CaNi2 [P63/mmc], (10-10) surface, 4.3 Å film by hybrid DFT (HSE06) => theoretical energy band gap 0.00 eV; vs expt.: bulk CaNi2 (Fd-3m): band gap = 0 eV (a metal, no gap)
FeNi₅P [P4/mmm, No. 123], Mn dopant on a Fe site, 1/4 substitution by PET-OMat-S (machine-learned potential) => energy of substitution -0.29 eV
rhombohedral Al4C3 [R-3m], Re substituting for Al (4-fold site), 1 in 28 by SevenNet-0 (machine-learned potential) => energy of substitution 0.36 eV
HfW₂RuO₈ [Cmm2, No. 35] by hybrid DFT (HSE06) => theoretical energy band gap 0.00 eV
ordered AlAs₀.₄Sb₀.₆ [R3m, No. 160], neutral vacant Al site (site 1 of 5), 40-atom cell, μi = μi(pure element) by DFT-LDA (remark: doubtful: it includes the strain energy of another functional's geometry) => ΔEf 2.60 eV
AgCu₅ [Amm2, No. 38] by DFT (r2SCAN) => average volume per atom 12.5 Å3/atom
Ti₄CrCN₄ [R3̄m, No. 166], neutral H at an interstitial site, periodic cell with 40 atoms by DFT (PBEsol) => electronic density of states near the Fermi level (within about 0.4 eV) 0.393 states/eV per atom, spin polarization near the Fermi level 1.53 %, M_tot per cell 7.396 Bohr magnetons, maximum site-projected spin moment 1.846 Bohr magnetons
Nb₃V₈Mo [P3m1, No. 156], Zr dopant on a Nb site (next to 4 Nb and 12 V), 1/9 substitution by DFT (r2SCAN) => electronic density of states near the Fermi level (within about 0.4 eV) 0.900 states/eV per atom
CaSn₂Br₆ [C2/m, No. 12], two-dimensional structure, 2L by hybrid DFT (HSE06) => E_vac − E_CBM 3.77 eV
KAgC₂ [P4₂/mmc, No. 131] by hybrid DFT (HSE06) => hole effective mass mh* harmonically averaged over directions 2.387 m_e
Ga7AlAs7Sb [R3m], neutral Sb-on-Ga antisite (site 3 of 7), 48-atom cell by r²SCAN+rVV10 (remark: doubtful) => M_tot per cell 0.156 Bohr magnetons, maximum site-projected spin moment 0.022 Bohr magnetons
BaNi2As2O8 [R-3], In substituting for Ni, 1 in 8 by DFT (PBEsol) => M_tot per cell 13 Bohr magnetons, maximum site-projected spin moment 1.552 Bohr magnetons
Ca₅Al₄ [C2/m, No. 12], neutral vacant Al site (next to 2 Al), periodic cell with 36 atoms by r²SCAN+rVV10 => electronic density of states near the Fermi level (within about 0.4 eV) 0.632 states/eV per atom
ZnIn₂VO₆ [P1, No. 1], Se dopant on an O site (site 3 of 6), 1/18 substitution by hybrid DFT (HSE06) => energy of substitution 3.16 eV
Cu₄InGaAl₂S₈ [Amm2, No. 38] by DFT (r2SCAN) => average volume per atom 19.0 Å3/atom
Hf₂WGa₂ [P4/mbm, No. 127], neutral Hf-on-Ga antisite, 30-atom cell, μi = μi(pure element) by PET-MAD-S 1.6 (machine-learned potential) => ΔEf 3.66 eV
VSn [I4/mmm], (001) surface, 14.8 Å film by BEEF-vdW => work function 4.51 eV
MgRuGa, film with its surfaces parallel to the (100) planes, around 10 Å in thickness, indices relative to the ordered structure's axes, outermost Ga exchanged for Zn by hybrid DFT (HSE06) => theoretical energy band gap 0.00 eV
PtAlO₄ [I4₁md, No. 109], neutral vacant Pt site, 24-atom cell, μi = μi(pure element) by PET-MAD-S 1.6 (machine-learned potential) => ΔEf 8.57 eV
Co₂AgSn₄(101̄1) slab [R3̄m, No. 166], thickness t = 7.1 Å by HISS => theoretical energy band gap 0.00 eV
TaTi₃Co₁₂ [Immm, No. 71] by PET-OMat-S (machine-learned potential) => transverse acoustic velocity vT in polycrystalline form 2.941 km/s, Debye characteristic temperature from elastic data 430.2 K
CrTaC2 [P4/mmm], (110) surface, 6.5 Å film by r²SCAN+SOC (remark: doubtful) => net spin moment 0.57 μ_B/atom
Zr₂Rh₃Si [R3̄m, No. 166], As dopant on a Si site, 1/4 substitution by DFT (r2SCAN) => electronic density of states near the Fermi level (within about 0.4 eV) 0.655 states/eV per atom
Mg₂CdZnO₄(112̄0) slab [P3m1, No. 156], thickness t = 5.0 Å by HSEsol => E_vac − E_CBM 3.34 eV
TlMo₂O₂Cl₇ [P1̄, No. 2], neutral Mo interstitial, periodic cell with 24 atoms by DFT-LDA => M_tot per cell 5.972 Bohr magnetons, maximum site-projected spin moment 1.964 Bohr magnetons
YCuS2 [P212121], (001) surface, 6.2 Å film by hybrid DFT (HSE06) => IP 6.23 eV
CdHgZn2Te4 [Cm], Al substituting for Hg, 1 in 4 by r²SCAN+SOC (remark: doubtful: it includes the strain energy of another functional's geometry) => energy of substitution 0.38 eV
Ba₂MgSeO₆(110) slab [Fm3̄m, No. 225], thickness t = 5.6 Å by DFT (PBEsol) => IP 5.38 eV
TaMn₂Ge [Fm3̄m, No. 225] by DFT (r2SCAN) => electronic density of states near the Fermi level (within about 0.2 eV) 0.343 states/eV per atom, mean Fermi velocity ⟨vF⟩ 3.924 10⁵ m/s, spin polarization near the Fermi level -2.58 %, maximum site-projected spin moment 3.196 Bohr magnetons
B₄PAs₂Sb [R3m, No. 160] by MVS => electron effective mass 0.30 m_e
TiNi₃ [C2/m, No. 12], Co dopant on a Ni site (site 1 of 2), 1/27 substitution by DFT (r2SCAN) (remark: doubtful: the average over energy may be far from the value at the Fermi level itself, and can even change the other way) => electronic density of states near the Fermi level (within about 0.4 eV) 0.526 states/eV per atom
BaAuZn₂Ge [I4mm, No. 107], In dopant on an Au site, 1/5 substitution by r²SCAN+SOC => electronic density of states near the Fermi level (within about 0.4 eV) 0.347 states/eV per atom